Formula; Space group; Case; Functional; Remark; Result; experimental value
wurtzite CdS; -; -; HSEsol; -; calculated energy gap 2.12 eV; band gap = 2.42 eV (hexagonal)
monoclinic KPb2Cl5; #14; -; r2SCANh; "it relaxed far from the starting structure; the highest of several in any direction"; LO(Γ) frequency 229 1/cm; -
D022 TiAl3; -; -; r2SCANh; -; "cell length a 3.812 angstrom; c-axis length 8.570 angstrom"; a = 3.848 Å (tetragonal)
rock-salt NaF; -; on the r2SCAN structure; RPA; -; ΔH_f -2.96 eV per atom; formation enthalpy = -136 kcal/mol (NaCl type, 298 K)
skutterudite CoAs3; -; on the r2SCAN structure; PBEsol-1/2; -; calculated E_g (direct) 0.29 eV; band gap = 0.18 eV (skutterudite, polycrystal, hot-pressed, resistivity)
zircon-type YAsO4; -; on the r2SCAN structure; QSGW with the vertex; -; calculated E_g (direct) 7.93 eV; -
CoPdO2 delafossite; -; -; LAK; -; mean atomic volume 10.8 Å3/atom; -
ZnTe; F-43m; -; PET-MAD, Reuss's bound at 300 K, on a structure that the potential relaxed and DFT didn't; -; incompressibility 46 GPa; bulk modulus = 51 GPa (cubic ZnS type, mean cation polyhedral modulus, equals crystal's by symmetry)
monoclinic CsInTe2; #15; on the r2SCAN+rVV10 structure; DFT-HSE06; -; calculated energy gap 2.31 eV; CsInTe2 (I4/mcm): band gap = 2.16 eV
D022 NbAl3; -; -; BLYP; -; ΔH_f -0.41 eV per atom; -
cubic NaI; #225; -; DFT-HSE06; without LO-TO splitting; maximum zone-center phonon frequency (no LO-TO splitting) 106 1/cm; NaI (Fm-3m): highest zone-centre phonon = 115 cm⁻¹ (film, far-infrared transmission)
tetragonal Mo2N; #141; -; MS2; -; spin magnetic moment of Mo 0.00 μ_B; -
spinel ZnCr2S4; #227; -; rev-vdW-DF2; -; cell length a 9.952 angstrom; a = 9.974 Å (kalininite)
CeVO4; I41/amd; -; r2SCAN+D3; -; "cell length a 7.359 angstrom; c-axis length 6.454 angstrom"; a = 7.354, c = 6.488 Å (wakefieldite, zircon type, natural mineral with small Pb content)
monoclinic WO3; #14; -; vdW-DF2; it relaxed far from the starting structure; mean atomic volume 14.3 Å3/atom; volume = 13.24 Å³/atom (diffraction)
monoclinic V6O13; #12; -; PBE0; -; magnetic moment 0.21 μB/atom; -
MnIrSn; F-43m; -; vdW-DF3-opt2; in its own antiferromagnetic order; magnetic moment 0.00 μB/atom; -
defect chalcopyrite HgIn2Te4; #82; -; PBE+D3; -; calculated E_g (direct) 0.53 eV; band gap = 0.86 eV (defect chalcopyrite, 298 K, structure assignment uncertain)
YGG (Y3Ga5O12); -; -; BEEF-vdW; -; "polycrystalline shear modulus G 80.2 GPa; isotropic Young's modulus 204 GPa; aggregate Poisson's ratio 0.273; C11 247 GPa; C12 101 GPa; C13 101 GPa"; shear modulus = 92 GPa (garnet, single crystal, average from measured elastic constants, Brillouin scattering), Young's modulus = 235 GPa (garnet, single crystal, average from measured elastic constants, Brillouin scattering), Poisson's ratio = 0.28 (garnet, single crystal, average from measured elastic constants, Brillouin scattering), C11 = 290.3 GPa (ultrasonic velocities), C12 = 116 GPa (single crystal)
tetragonal Rh2VSn; #139; -; DFT-r2SCAN; -; spin magnetic moment of V 1.80 μ_B; -
tetragonal InPS4; #82; -; DFT-HSE06; -; calculated energy gap 3.61 eV; band gap = 3.44 eV
chiolite Na5Al3F14; -; -; optB88-vdW; -; mean atomic volume 11.7 Å3/atom; volume = 11.63 Å³/atom (diffraction)
B2 HfRu; Pm-3m; -; revPBE+D3; -; cell length a 3.209 angstrom; a = 3.225 Å (diffraction)
NaNO2; Imm2; -; B3LYP; the highest of several in any direction; LO(Γ) frequency 1414 1/cm; -